PBE predicts that hexagonal WHfC2 (P63/mmc) has a bulk modulus of 308 GPa.

r2SCAN+rVV10 gives orthorhombic SnMn2Se4 (Cmmm) a net moment of 0.00 μB per atom.

PBE gives tetragonal CuRbO (I4/mmm) a volume of 22.9 Å³ per atom. In the lab, it shows a volume of 22.04 Å³/atom (diffraction).

r2SCAN gives tetragonal PtMnTi (P4/nmm) a calculated band gap of 0.00 eV.